HISS run on Sc4GeSe3 (Cmmm) finished: calculated band gap = 0.0 eV
BLYP run on Sr₂Cu₂SiGe₅ (Amm2), same cell size and shape as Sr₂Pd₂SiGe₅ finished: calculated band gap = 0.0 eV
PBEsol run on InSe (I4/mmm), -2% (110) biaxial strain finished: calculated band gap = 0.0 eV [lab value: unstrained InSe (phase not stated): band gap 1.3 eV (298 K, direct, bulk)]
LDA run on Ba2BiTaO6 (R-3), +1.2% shear strain between [1-100] and [0001] finished: calculated band gap = 2.5 eV [lab value: Ba2BiTaO6 (R-3): band gap 3.2 eV (film, 40 nm, optical absorption)]
HSE06 run on ordered AlP₀.₅As₀.₅ (Pmn2₁), under uniaxial strain of +2.4% in the [010] direction finished: calculated band gap = 2.1 eV
PBEsol run on CoAg₂Al₂ (R3m), collinear AFM, moments changing sign from one (0001) plane to the next finished: calculated band gap = 0.0 eV
HSE06 run on rock-salt AlN, under uniaxial strain of +1.5% in the [001] direction finished: calculated band gap = 5.9 eV [lab value: unstrained AlN (wurtzite, P63mc): band gap 6.1 eV (0 K)]
rev-vdW-DF2 run on W3S2Se2Te2 (P3m1), at 1 GPa finished: calculated band gap = 0.5 eV